{"formula": "MnLiPO4", "sg": "I-4, tetragonal", "case": "(100) slab, 7.2 Å thick film", "xc": "PET-OMat-S (machine-learned potential)", "surface energy [J/m²]": 0.61}
{"formula": "RbCl", "sg": "Pm-3m", "case": "(110) surface, 11.0 Å film", "xc": "LAK", "electron affinity [eV]": 0.74, "expt.": "RbCl (Fm-3m): electron affinity = 0.5 eV (film, photoelectric yield with synchrotron radiation)"}
{"formula": "WTiO5", "sg": "Pmn21, orthorhombic", "case": "(100) slab, 3.8 Å thick film", "xc": "revPBE", "electron affinity [eV]": 4.02}
{"formula": "Mo3WS8", "sg": "Imm2", "case": "Sb substituting for Mo (site 2 of 2), 1 in 6", "xc": "r2SCAN+D3(BJ)-ATM", "calculated widest gap near the Fermi level [eV]": 0.386, "calculated gap between filled and empty levels [eV]": 0.000}
{"formula": "NiTiGe2", "sg": "Pmn21, orthorhombic", "case": "(100) slab, 7.7 Å thick film", "xc": "DFT-PBEsol", "density of states within about 0.2 eV of the Fermi level [states/eV per atom]": 0.581}
{"formula": "Ge2TiSiN4O2", "sg": "P1, triclinic", "case": "C_N (site 2 of 4), doped with 25% carbon", "xc": "DFT-PBEsol", "lattice constant a [Å]": 5.288, "lattice constant b [Å]": 5.535, "lattice constant c [Å]": 5.526, "mean distance from the doped site to its 3 nearest neighbours [Å]": 1.913, "change in volume per atom [%]": 3.190}
{"formula": "AlFe", "sg": "Pm-3m, cubic", "case": "(110) slab, 6.0 Å thick film", "xc": "DFT-PBEsol", "density of states within about 0.2 eV of the Fermi level [states/eV per atom]": 1.236, "spin polarisation near the Fermi level [%]": -69.00, "largest spin moment on one atom [μB]": 1.814}
{"formula": "Ta2HfC3", "sg": "P-3m1, trigonal", "xc": "DFT-PBEsol", "density of states within about 0.2 eV of the Fermi level [states/eV per atom]": 0.265, "shear modulus (Hill average) [GPa]": 228.3, "Young's modulus (Hill average) [GPa]": 552.9, "elastic constant C11 [GPa]": 607.1, "elastic constant C12 [GPa]": 151.4, "elastic constant C13 [GPa]": 194.7}
{"formula": "NiTiSi", "sg": "F-43m, cubic", "xc": "DFT-PBEsol", "elastic constant C44 [GPa]": 109.3, "Poisson's ratio (Hill average)": 0.254, "longitudinal speed of sound in a polycrystal [km/s]": 7.565, "transverse speed of sound in a polycrystal [km/s]": 4.342, "elastic Debye temperature [K]": 596.0}
{"formula": "BiSbSe2Te", "sg": "R-3m, rhombohedral", "xc": "TPSS", "hole mass (harmonic mean over directions) [m_e]": 0.152}
{"formula": "hexagonal ZnS", "case": "(10-10) slab, 6.7 Å thick film", "xc": "WC", "remark": "doubtful: it includes the strain energy of another functional's geometry", "surface energy [J/m²]": 0.54}
{"formula": "Sn2Pb3SeTe4", "sg": "I4mm, tetragonal", "case": "(100) slab, 8.9 Å thick film", "xc": "DFT-PBEsol", "surface energy [J/m²]": 0.30}
{"formula": "B20 MnSi", "sg": "P213, cubic", "case": "(001) slab, 4.5 Å thick film", "xc": "DFT-PBEsol", "surface energy [J/m²]": 2.42}
{"formula": "Mo5Ti", "sg": "P2/m, monoclinic", "xc": "PET-OMat-S (machine-learned potential)", "volume [Å³ per atom]": 15.8}
{"formula": "SnMn3", "sg": "P63/mmc, hexagonal", "xc": "DFT-PBE", "remark": "doubtful", "density of states within about 0.2 eV of the Fermi level [states/eV per atom]": 0.852, "spin polarisation near the Fermi level [%]": 2.67}
{"formula": "ordered HfNi4As0.5P1.5", "sg": "Amm2, orthorhombic", "xc": "PET-OMat-S (machine-learned potential)", "transverse speed of sound in a polycrystal [km/s]": 2.842, "elastic Debye temperature [K]": 409.2}